DFT results

Compound & Symmetry & Case & Theory & Remark & Result & measured \\
\hline
RbOH & Cmcm & +3% [010]/[001] shear strain & DFT-r2SCAN & - & hole mass (harmonic mean over directions) 2.033 m_e; energy relative to the unstrained cell 0.246 meV/atom; shear stress 0.160 GPa & - \\
double perovskite Cs2AgInF6 & Fm-3m & -3% uniaxial deformation along [001] & DFT-r2SCAN & - & hole mass (harmonic mean over directions) 2.060 m_e; energy relative to the unstrained cell 3.063 meV/atom; uniaxial stress, positive in tension -1.734 GPa & - \\
Sr3Zr2HfO9 & P-3m1 & - & revTPSS & - & hole mass (harmonic mean over directions) 1.239 m_e & - \\
delafossite CuRhO2 & R-3m & -1.6% uniaxial strain along [1-100] & DFT-r2SCAN & doubtful & hole mass (harmonic mean over directions) 2.059 m_e & - \\
Li2HfWO6 & P4/m & - & DFT-PBEsol & doubtful & hole mass (harmonic mean over directions) 0.539 m_e & - \\
Ga2AlPAs2 & Imm2 & - & PBEsol+D3 & - & hole mass (harmonic mean over directions) 0.149 m_e & - \\
SnC & P63mc & -1.5% uniaxial deformation along [1-100] & DFT-PBEsol & - & hole mass (harmonic mean over directions) 0.218 m_e; energy relative to the unstrained cell 2.764 meV/atom; uniaxial stress, positive in tension -3.520 GPa & - \\
ordered Mg0.2Zn0.8S0.8Se0.2 & R3m & - & AM05 & - & hole mass (harmonic mean over directions) 0.410 m_e & - \\
RbKH4N2 & Pm & +1.5% uniaxial strain along [100], other dimensions held & PBE+D3(BJ) & doubtful & hole mass (harmonic mean over directions) 1.568 m_e & - \\
YScGaN3 & P3m1 & +1.5% isotropic strain within the (0001) plane & GLLB-SC & - & hole mass (harmonic mean over directions) 0.638 m_e & - \\
Pb2ZrHfO6 & P4/mmm & - & DFT-PBE & doubtful & hole mass (harmonic mean over directions) 1.661 m_e & - \\
γ-CuI & F-43m & - & DFT (LDA) & - & hole mass (harmonic mean over directions) 0.383 m_e & hole mass 1.4 m_e (from emission band temperature shift, exciton-electron collision emission) \\
ordered GaP0.25As0.75 & Pc & +1% isotropic strain within the (010) plane & PW91 & doubtful: the gap is so narrow that the bands may be inverted & hole mass (harmonic mean over directions) 0.048 m_e & - \\
InGaAl6N8 & C2/m & - & DFT-PBEsol & doubtful & hole mass (harmonic mean over directions) 0.514 m_e & - \\
ZrGeO4 & P-4m2 & - & DFT-PBE & doubtful & hole mass (harmonic mean over directions) 1.628 m_e & - \\
CuBr & - & two-dimensional crystal & DFT-PBE & doubtful & hole mass (harmonic mean over directions) 1.556 m_e & - \\
In3GaSe2S2 & P3m1 & -3.6% biaxial strain in the (0001) plane & PBE+D3(BJ) & - & hole mass (harmonic mean over directions) 0.439 m_e; energy relative to the unstrained cell 22.56 meV/atom; mean in-plane stress, positive in tension -3.829 GPa & - \\
MgLaLuO4 & I4mm & - & DFT-PBE & - & hole mass (harmonic mean over directions) 2.277 m_e & - \\
ordered Ga0.5Al0.5As & Cm & [100] axis strained by +1.6%, remaining dimensions unchanged & DFT-PBEsol & - & hole mass (harmonic mean over directions) 0.144 m_e; energy relative to the unstrained cell 2.452 meV/atom; uniaxial stress, positive in tension 2.160 GPa & - \\
CsCl-type CsI & Pm-3m & - & GLLB-SC & - & hole mass (harmonic mean over directions) 1.126 m_e & - \\
ScGaN2 & P3m1 & +1.5% biaxial strain in the (11-20) plane & DFT-PBEsol & doubtful & hole mass (harmonic mean over directions) 2.501 m_e & - \\
TiPBr & P3m1 & - & DFT-r2SCAN & - & hole mass (harmonic mean over directions) 1.106 m_e & - \\
ordered AlAs0.5Sb0.5 & Pmn21 & [010] axis strained by -4.5%, remaining dimensions unchanged & PBE+D3(BJ) & doubtful & hole mass (harmonic mean over directions) 0.221 m_e & - \\
ordered Sn0.5Si0.5O2 & Pmma & - & DFT-PBEsol & doubtful & hole mass (harmonic mean over directions) 1.657 m_e & - \\
rhombohedral WS2 & - & -1% uniaxial deformation along [0001] & PBE+D3(BJ) & - & hole mass (harmonic mean over directions) 0.592 m_e; energy relative to the unstrained cell 0.420 meV/atom; uniaxial stress, positive in tension -0.637 GPa & WS2 (single layer, P63/mmc): hole mass 0.39 m_e (monolayer, film, 300 K, parabolic fit of ARPES bands) \\
ZnSiO3 & Imm2 & +2% isotropic strain within the (010) plane & PBEsol+D3 & - & hole mass (harmonic mean over directions) 0.951 m_e & - \\
h-BN & P63/mmc & +2.4% biaxial strain in the (0001) plane & non-SCC DFTB+LJ (tight binding) & doubtful & hole mass (harmonic mean over directions) 1.050 m_e & - \\
YbZnS2 & R-3m & P = 2 GPa & DFT-PBE & 4f levels left out & hole mass (harmonic mean over directions) 0.526 m_e & - \\
Sc2S2Se & P-3m1 & - & AM05 & doubtful & hole mass (harmonic mean over directions) 1.184 m_e & - \\
SbNbC2 & - & two-dimensional crystal, in-plane uniaxial ε = -2.4%, ⊥ shortest lattice translation & GLLB-SC & - & hole mass (harmonic mean over directions) 0.653 m_e & - \\
HfSnTi2O8 & P2 & - & DFT (LDA) & doubtful & hole mass (harmonic mean over directions) 2.619 m_e & - \\
ordered Cd0.75Zn0.25Se & Cm & +2% isotropic strain within the (010) plane & DFT-PBEsol & - & hole mass (harmonic mean over directions) 0.144 m_e; energy relative to the unstrained cell 4.999 meV/atom; mean in-plane stress, positive in tension 1.634 GPa & - \\